Computed values

Ga₂PSb (P-4m2, no. 115) by PBEsol => volume per atom 24.1 Å3/atom
intermetallic Gd₃ZrBi₅ (P6₃/mcm, no. 193) by PBE+U => volume per atom 29.0 Å3/atom
zinc sulfide ZnS (P3m1, no. 156) by Stillinger-Weber (force field) => volume per atom 19.7 Å3/atom; vs lab value: ZnS (P63mc): volume 19.81 Å³/atom (diffraction)
WAg (Pm-3m) by PET-OMat-S (machine-learned potential) => volume per atom 16.6 Å3/atom
intermetallic AlNi₂Cu₂ (R-3m, no. 166) by PET-OMat-S (machine-learned potential) => volume per atom 11.9 Å3/atom
Sc₂I₃Br₃ (R3, no. 146) by vdW-DF-cx => volume per atom 32.1 Å3/atom
cubic BaF₂, (110) in-plane biaxial strain of -1% by PW91 => volume per atom 20.2 Å3/atom; vs lab value: unstrained BaF2 (Fm-3m): volume 19.86 Å³/atom (diffraction)
intermetallic Y₄Pd₄AlBi (P4/m, no. 83), -1.5% axial strain in the [100] direction by PBE => volume per atom 22.3 Å3/atom
Sb₂Se₂Te (R3m, no. 160) by LDA => volume per atom 27.4 Å3/atom; vs lab value: volume 28.79 Å³/atom (diffraction)
lead hafnium tin oxide Pb₂HfSnO₆ (P4/mmm, no. 123) by PBE => volume per atom 14.4 Å3/atom
copper cadmium tin oxide Cu₂CdSnO₄ (P-3m1, no. 164), (10-10) in-plane biaxial strain of -0.5% by PBEsol => volume per atom 14.4 Å3/atom
CsCl-type MgAu by PBEsol => volume per atom 17.3 Å3/atom; vs lab value: volume 17.31 Å³/atom (diffraction)
TaW2MoSe8 (P3m1) by GFN1-xTB (tight binding) => volume per atom 19.0 Å3/atom
intermetallic Fe₂PtPd (Pmmm, no. 47) by PBE => volume per atom 13.9 Å3/atom
1T-PdTe₂, pressurized to 6 GPa by PBE => volume per atom 23.6 Å3/atom; vs lab value: PdTe2 (P-3m1) at ambient pressure: volume 23.90 Å³/atom (113 K, diffraction)
AlB3N2P2 (P3m1) by PBE+D3(BJ) => volume per atom 11.4 Å3/atom
intermetallic TiCu (P-6m2, no. 187), pressurized to 1.5 GPa by PBEsol => volume per atom 13.6 Å3/atom; vs lab value: TiCu (P4/mmm) at ambient pressure: volume 14.08 Å³/atom (diffraction)
sodium hydride Na₂H₃ (R-3c, no. 167) by r2SCAN => volume per atom 13.5 Å3/atom
Sm2Fe15Si2 (R-3m) by PBE => volume per atom 13.3 Å3/atom
cadmium manganese telluride CdMn₃Te₄ (P-3m1, no. 164), pressurized to 4.5 GPa by PBE => volume per atom 23.0 Å3/atom
SiGe (Iba2, no. 45) by Tersoff (force field) => volume per atom 19.6 Å3/atom
CuPt-ordered In₂PAs by PBE+D3 => volume per atom 27.6 Å3/atom
InGa₂As₂Sb (P3m1, no. 156), +1.2% axial strain in the [1-100] direction by PBEsol => volume per atom 26.7 Å3/atom
Cu₄NH (P-43m, no. 215), (001) in-plane biaxial strain of +2.4% by PET-OMat-S (machine-learned potential) => volume per atom 10.9 Å3/atom